{"formula": "pyrite-type RuSe₂", "xc": "r2SCAN", "average volume per atom [Å^3/atom]": 17.7, "measured": "volume = 17.41 Å³/atom (diffraction)"}
{"formula": "pyroxene CaZnGe₂O₆", "xc": "an independent-particle absorption spectrum (r²SCAN, shifted to HSE06's gap)", "calculated offset of the absorption edge above Eg [eV]": 0.49, "birefringence at a wavelength of 589 nm": 0.045, "index of refraction n for 589 nm light": 1.82}